Calculations on BaMg₂Sb₂ (I4/mmm) with vdW-DF2 yield a volume per atom of 33.2 Å³ per atom. In the lab, BaMg2Sb2 (P-3m1) shows a volume of 31.92 Å³/atom (diffraction).